Ta3Cu (Cmmm) was studied in DFT (r2SCAN), where its computed band-gap energy equals 0.00 eV.
BaCa2In6O12 (P-6) was studied in hybrid DFT (HSE06), where its computed band-gap energy equals 3.61 eV.
Within DFT (r2SCAN), NaBa2Cu3O6 (Fmmm) is found to have a computed band-gap energy of 0.48 eV.
TlGeI3 (Pnma) was studied in r²SCAN+rVV10, where its computed band-gap energy equals 2.09 eV.
KSb4F13 (I-4) was studied in hybrid DFT (HSE06), where its computed band-gap energy equals 6.11 eV.
K2Sb2Se3S (P1) was studied in hybrid DFT (HSE06), where its computed band-gap energy equals 1.84 eV.
Within DFT (r2SCAN), Li8Hg3 (R-3m) is found to have a computed band-gap energy of 0.00 eV.
K3Sr2PdO6 (C2/m) was studied in hybrid DFT (HSE06), where its computed band-gap energy equals 0.64 eV.
Within hybrid DFT (HSE06), TlGaGeF6 (C2) is found to have a computed band-gap energy of 5.62 eV.
SrGa2Sb2 (R-3m) was studied in r²SCAN+rVV10, where its computed band-gap energy equals 0.00 eV.
Ca3Fe2Si3O12 garnet was studied in hybrid DFT (HSE06), where its computed band-gap energy equals 3.93 eV.
Rb2Cr2NpS6 (C2/m) was studied in hybrid DFT (HSE06), where its computed band-gap energy equals 2.45 eV.
Ba2BiNbO6 (C2/m) was studied in hybrid DFT (HSE06), where its computed band-gap energy equals 3.09 eV. Experimentally, Ba2BiNbO6 (double perovskite, R-3) has a band gap of 2.8 eV (film, 300 K, UV-vis-NIR absorption).
Li2UZrO6 (R3) was studied in hybrid DFT (HSE06), where its computed band-gap energy equals 3.90 eV.
AcFe3(BO3)4 (R32) was studied in hybrid DFT (HSE06), where its computed band-gap energy equals 3.64 eV.
Within hybrid DFT (HSE06), Ba2FeScO5 (Cmc21) is found to have a computed band-gap energy of 4.26 eV.
Within hybrid DFT (HSE06), Cs4H2IBr (P2/m) is found to have a computed band-gap energy of 3.94 eV.
Within hybrid DFT (HSE06), K3ScCr2S6 (C2/m) is found to have a computed band-gap energy of 2.59 eV.
SnP2O7 (P21/c) was studied in hybrid DFT (HSE06), where its computed band-gap energy equals 6.25 eV.
Ag2GaBS4 (I-4) was studied in GW (G0W0 from r²SCAN), where its computed band-gap energy equals 2.89 eV.
Within GW (G0W0 from HSE06), In2Se3 (P-3m1) is found to have a computed band-gap energy of 0.93 eV. Measurements on In2Se3 (phase not stated) find a band gap of 1.3 eV (indirect, bulk).
Within hybrid DFT (HSE06), YVRh2Sb2 (Pmn21) is found to have a computed band-gap energy of 1.00 eV.
Within DFT (r2SCAN), BaCaRu2Ge2 (P4mm) is found to have a computed band-gap energy of 0.00 eV.
Within r²SCAN+rVV10, KBaI3 (Cmcm) is found to have a computed band-gap energy of 3.88 eV.
LaAg(SO4)2 (P-3m1) was studied in hybrid DFT (HSE06), where its computed band-gap energy equals 5.61 eV.
Within r²SCAN+rVV10, C14H13N3O7Zn (P-1) is found to have a computed band-gap energy of 2.73 eV.
Within hybrid DFT (HSE06), CaLa2Au8 (C2/m) is found to have a computed band-gap energy of 0.00 eV.
Within hybrid DFT (HSE06), Ruddlesden–Popper Li2SrNb2O7 (I4/mmm) is found to have a computed band-gap energy of 2.98 eV.
ZrS2 (P63mc) was studied in GW (G0W0 from r²SCAN), where its computed band-gap energy equals 2.05 eV. As measured, ZrS2 (C6, P-3m1) has a band gap of 1.68 eV (indirect).
YIrGa4 (Pmma) was studied in DFT (r2SCAN), where its computed band-gap energy equals 0.00 eV.
Within hybrid DFT (HSE06), LaCuO3 (R-3c) is found to have a computed band-gap energy of 1.74 eV.
Within DFT (r2SCAN), NaPb2RhO6 (R3) is found to have a computed band-gap energy of 0.00 eV.